Calculated properties

## GeSi2O6 (C222), +3% uniaxial strain along [001], other dimensions held
HSE06@PBE results
calculated band gap: 6.48 eV

## orthorhombic SrCaTa2O6 (Imm2), -1.2% biaxial strain in the (001) plane
PBEsol results
calculated band gap: 0.00 eV

## tetragonal AlGa (P4/mmm), at 6 GPa
rVV10 results
calculated band gap: 0.00 eV

## monoclinic W4S5Se3 (Pm), +1% biaxial strain in the (001) plane
HSE06@PBE results
calculated band gap: 1.28 eV

## tetragonal PbCaHf2O6 (P4/mmm), at 3 GPa
HSE06@PBE results
calculated band gap: 4.43 eV

## orthorhombic Pd3Au3Sn2 (Pmm2), at 4 GPa
PBE results
calculated band gap: 0.00 eV

## rhombohedral lithium indium oxide (R-3m), -0.75% uniaxial strain along [0001]
HSE06@PBE results
calculated band gap: 3.88 eV
experiment: unstrained LiInO2 (tetragonal, I41/amd): band gap = 4.0 eV (powder, UV-vis diffuse reflectance)

## rhombohedral Hf2FePt3 (R-3m)
r2SCAN results
calculated band gap: 0.00 eV

## trigonal WTi3Se5TeS2 (P3m1), +1.5% shear strain between [1-100] and [0001]
rVV10 results
calculated band gap: 0.00 eV

## orthorhombic TaNb (Cmmm), on the lattice of TaMo
WC results
calculated band gap: 0.00 eV

## TiSnS3Se (P3m1), +2.4% biaxial strain in the (0001) plane, other dimensions held
LDA results
calculated band gap: 0.00 eV

## cubic In2Cu (Fm-3m), +0.8% uniaxial strain along [001]
PBEsol results
calculated band gap: 0.00 eV

## tetragonal TiCoCuNi (P4mm)
PBEsol results
calculated band gap: 0.00 eV

## trigonal Sr3ZrTi2O9 (P-3m1), +1.5% biaxial strain in the (11-20) plane, other dimensions held
PBEsol results
calculated band gap: 2.07 eV

## rhombohedral InGa3O6 (R3)
HSE06@PBE results
calculated band gap: 3.76 eV
experiment: (In0.25Ga0.75)2O3 (alloy): band gap = 4.55 eV (film)

## In3GaO6 (R3), +2.4% uniaxial strain along [0001]
HSE06@PBE results
calculated band gap: 2.60 eV